First-principles data

We ran DFT-LDA on rhombohedral Ca2OTe (space group R-3m, no. 166) and found that its calculated smallest direct gap is 0.511 eV.

We ran WC on cubic BN (space group Fm-3m, no. 225) and found that its calculated smallest direct gap is 5.845 eV. As measured, BN (hexagonal (layered), P63/mmc) has a smallest direct gap of 6.42 eV (film, 300 K, photocurrent excitation spectroscopy).

We ran optB88-vdW on orthorhombic Hf3ZrO8 (space group Amm2, no. 38) (-0.8% uniaxial strain along [100]) and found that its calculated smallest direct gap is 4.461 eV.

We ran HSEsol on 1T-Sc2CCl2 (space group P-3m1, no. 164) and found that its calculated smallest direct gap is 1.974 eV.

We ran WC on cubic GeZrO3 (space group Pm-3m, no. 221) and found that its calculated smallest direct gap is 1.803 eV.

When cubic SrTiO3 (space group Pm-3m, no. 221) (-1% biaxial strain in the (111) plane) is calculated with DFT-LDA, the calculated smallest direct gap is 2.133 eV. In the lab, unstrained SrTiO3 (cubic perovskite, Pm-3m) shows a smallest direct gap of 3.77 eV (single crystal, 300 K, spectroscopic ellipsometry).

We ran r2SCAN+rVV10 on monoclinic W3MoS4Se4 (space group Pm, no. 6) (-0.75% uniaxial strain along [010]) and found that its calculated smallest direct gap is 1.308 eV.

We ran PBEsol0 on cubic LiReO4 (space group Fd-3m, no. 227) and found that its calculated smallest direct gap is 6.312 eV.

When a 2D form of Zr3GeSSe7 is calculated with PW91 (remark: doubtful: the gap is so narrow that the bands may be crossed or inverted), the calculated smallest direct gap is 0.454 eV.

We ran HSE06@PBE on trigonal Ga2AlP3 (space group P3m1, no. 156) (-2.4% uniaxial strain along [1-100]) and found that its calculated smallest direct gap is 2.791 eV.

We ran HSE06@PBE on orthorhombic MgZr2O5 (space group Cmcm, no. 63) (-1.5% biaxial strain in the (001) plane) and found that its calculated smallest direct gap is 6.581 eV.

We ran GFN1-xTB (tight binding) on orthorhombic C (space group Cmcm, no. 63) and found that its calculated smallest direct gap is 6.548 eV. As measured, C (diamond, Fd-3m) has a smallest direct gap of 7.35 eV.

We ran GW (G0W0 from PBE) on wurtzite MgTe (space group P63mc, no. 186) (-3% biaxial strain in the (0001) plane) and found that its calculated smallest direct gap is 3.654 eV. When unstrained MgTe (β, wurtzite, P63mc) is measured, the band gap is 3.49 eV (direct).

When InGaO3 (space group Cm) is calculated with GW (G0W0 from PBE), the calculated smallest direct gap is 2.951 eV. When InGaO3 (β-Ga2O3 type, C2/m) is measured, the band gap is 3.3 eV (approximate).

We ran DFT (PBEsol) on TlInS2-III (space group P63/mmc) (+2% biaxial strain in the (11-20) plane, other dimensions held) and found that its calculated smallest direct gap is 1.106 eV. In experiments on unstrained TlInS2 (layered, C2/c), the smallest direct gap is 2.58 eV (10 K, absorption and reflection spectroscopy).

When trigonal In3P2As (space group P3m1, no. 156) is calculated with r2SCAN meta-GGA, the calculated smallest direct gap is 0.402 eV.